Calculated properties

MgCdSe2 (P3m1) by HSE06@PBE → calculated min. direct gap 2.136 eV
orthorhombic strontium chloride (Pnnm), (100) facet, 6.6 Å film by HSE06@PBE → calculated min. direct gap 6.426 eV; vs lab value: bulk SrCl2 (Fm-3m): band gap = 7.5 eV
CuPt-ordered GaInAs2 (R3m), (11-20) facet, 6.2 Å film by r2SCAN → calculated min. direct gap 0.886 eV; vs lab value: bulk Ga0.5In0.5As (alloy, F-43m): band gap = 0.75 eV
InTe (P63/mmc), sheet, 3 layers by r2SCAN+rVV10 → calculated min. direct gap 1.221 eV; vs lab value: InTe (P63/mmc): band gap = 1.8 eV (film, 2 layers, scanning tunnelling spectroscopy)
monoclinic Al3GaN4 (Cm), (010) facet, 4.7 Å film by HSE06@PBE → calculated min. direct gap 3.069 eV; vs lab value: Al0.75Ga0.25N (alloy, wurtzite, P63mc): band gap = 5.25 eV (film, 300 K, deep-UV photoluminescence)
trigonal potassium aluminum molybdate (P-3m1), (10-10) facet, 9.7 Å film by PBEsol → calculated min. direct gap 0.628 eV
B1 calcium selenide, (001) facet, 14.9 Å film by HSE06@PBE → calculated min. direct gap 3.327 eV; vs lab value: bulk CaSe (NaCl type, Fm-3m): smallest direct gap = 4.9 eV (single crystal, 2 K, direct gap at X point)
tetragonal scheelite KO4I, (001) facet, 6.5 Å film by PBE0@PBE → calculated min. direct gap 5.492 eV